How well do first-principles methods describe C16H12 (P21/c)?

### Volume
| source | value | notes |
|---|---|---|
| r²SCAN+rVV10 | 9.32 Å³/atom | calculated |
| measured | 10.05 Å³/atom | 293 K, diffraction |